Simulation summary

We ran PET-OMAD-S (machine-learned potential) on rock-salt scandium bismuthide (space group Fm-3m, #225) and found that its polycrystalline P-wave velocity is 3.618 km/s, its transverse elastic wave velocity in the polycrystal is 2.085 km/s and its Debye temperature from elastic constants is 232.2 K.
We ran PET-MAD-S 1.6 (machine-learned potential) on LuLi (space group Pm-3m, #221) and found that its polycrystalline P-wave velocity is 3.456 km/s, its transverse elastic wave velocity in the polycrystal is 1.803 km/s and its Debye temperature from elastic constants is 212.9 K.
When B1 lithium chloride is calculated with DFT-PBE, the polycrystalline P-wave velocity is 5.350 km/s, the transverse elastic wave velocity in the polycrystal is 3.145 km/s and the Debye temperature from elastic constants is 403.2 K. In the lab, it shows a longitudinal speed of sound of 5.26 km/s (298 K), a transverse speed of sound of 3.052 km/s (rock salt, 295 K, Hill average of measured single-crystal constants, ultrasonic pulse) and a Debye temperature of 422 K (calorimetric, limit T to 0 K).
When cubic boron arsenide ((110) plane strained biaxially by +1.2%) is calculated with DFT-PBEsol, the polycrystalline P-wave velocity is 7.596 km/s, the transverse elastic wave velocity in the polycrystal is 4.927 km/s and the Debye temperature from elastic constants is 668.6 K. Experimentally, unstrained BAs (F-43m) has a Debye temperature of 668 K (single crystal, calorimetric, low-temperature heat capacity).
We ran PET-MAD-S 1.6 (machine-learned potential) on L12 NbRh3 and found that its polycrystalline P-wave velocity is 6.023 km/s, its transverse elastic wave velocity in the polycrystal is 3.416 km/s and its Debye temperature from elastic constants is 464.2 K.
When B2 RuAl (space group Pm-3m) (at 6 GPa) is calculated with PET-OMAD-S (machine-learned potential), the polycrystalline P-wave velocity is 6.719 km/s, the transverse elastic wave velocity in the polycrystal is 3.607 km/s and the Debye temperature from elastic constants is 512.6 K.
We ran DFT-PBEsol on LuTi3N4 (space group Pm-3m, #221) and found that its polycrystalline P-wave velocity is 8.153 km/s, its transverse elastic wave velocity in the polycrystal is 4.918 km/s and its Debye temperature from elastic constants is 746.3 K.
When NbWSi4 (space group Cmmm, #65) is calculated with DFT-r2SCAN, the polycrystalline P-wave velocity is 7.535 km/s, the transverse elastic wave velocity in the polycrystal is 4.746 km/s and the Debye temperature from elastic constants is 645.5 K.
We ran DFT (LDA) on rock-salt cadmium telluride and found that its polycrystalline P-wave velocity is 3.558 km/s, its transverse elastic wave velocity in the polycrystal is 1.835 km/s and its Debye temperature from elastic constants is 204.8 K. As measured, CdTe (F-43m) has a Debye temperature of 162 K. As measured, CdTe (zincblende, F-43m) has a longitudinal speed of sound of 3.35 km/s and a transverse speed of sound of 1.7 km/s (300 K).
We ran PET-OMat-S (machine-learned potential) on Ti3CdC (space group Pm-3m) and found that its polycrystalline P-wave velocity is 6.823 km/s, its transverse elastic wave velocity in the polycrystal is 4.098 km/s and its Debye temperature from elastic constants is 543.9 K.
When wurtzite silicon carbide ((11-20) plane strained biaxially by -0.8%) is calculated with DFT-PBEsol, the polycrystalline P-wave velocity is 12.17 km/s, the transverse elastic wave velocity in the polycrystal is 7.559 km/s and the Debye temperature from elastic constants is 1144 K. When unstrained SiC (phase not stated) is measured, the longitudinal speed of sound is 12 km/s (ceramic, 298 K, hot-pressed), the transverse speed of sound is 7640 m/s (ceramic, density 3.1 g/cm3, acoustic microscopy pulse echo) and the Debye temperature is 1200 K (298 K).
When MoV2 (space group Fd-3m) is calculated with MACE-MPA-0 (machine-learned potential), the polycrystalline P-wave velocity is 6.323 km/s, the transverse elastic wave velocity in the polycrystal is 3.083 km/s and the Debye temperature from elastic constants is 425.8 K.